First-principles data

| Formula | Symmetry | Case | Functional | Atomic volume [Å³/atom] | experimental value |
|---|---|---|---|---|---|
| Au<sub>2</sub>CuSn | Fm-3m, #225 | external pressure of 4 GPa | PET-OMat-S (machine-learned potential) | 17.6 | - |
| HfZrPt12In2 | I4/mmm | +1.5% biaxial strain in the (110) plane | r2SCAN | 16.4 | - |
| SrNiSn<sub>2</sub>Ge | I4mm, #107 | - | HISS | 22.2 | - |
| ThRhAs | P-42m, #111 | - | r2SCAN | 23.3 | - |
| SrMgAg<sub>2</sub>In<sub>2</sub> | P-3m1, #164 | biaxial ε<sub>∥</sub> = -0.5%, (0001) plane | r2SCAN+SOC | 24.7 | - |
| UAsTe | P4/nmm, #129 | - | r2SCAN | 26.2 | volume 25.36 Å³/atom (diffraction) |
| ordered Ga<sub>0.5</sub>In<sub>0.5</sub>P | P3m1, #156 | - | MS2 | 23.1 | - |
| CoNi<sub>12</sub>Au<sub>3</sub> | P4/mmm, #123 | - | PBEsol | 11.7 | - |
| Pd<sub>7</sub>Ag | Fm-3m, #225 | - | LDA+SOC | 14.4 | - |
| AgGeBi<sub>2</sub>Te<sub>4</sub> | P2/m, #10 | external pressure of 2 GPa | r2SCAN | 28.7 | - |
| Sr2Ca3Ni2 | C2/m | - | HSE06 | 32.5 | - |
| NaSrTiNbO<sub>6</sub> | F-43m, #216 | - | MACE-MPA-0 (machine-learned potential) | 12.6 | - |
| Nb<sub>2</sub>NiAl<sub>3</sub> | P6<sub>3</sub>/mmc, #194 | biaxial ε<sub>∥</sub> = -2.4%, (10-10) plane | r2SCAN | 14.2 | - |
| ramsdellite TiO2 | Pnma | -1.2% uniaxial strain along [001] | PET-OMat-S (machine-learned potential) | 11.7 | unstrained TiO2 (Pnma): volume 11.43 Å³/atom (diffraction) |
| TiTe<sub>3</sub> | P4/mmm, #123 | biaxial ε<sub>∥</sub> = +1%, (110) plane | r2SCAN | 29.4 | - |
| In<sub>3</sub>PtAu<sub>2</sub> | P4/mmm, #123 | - | OFR2 | 19.1 | - |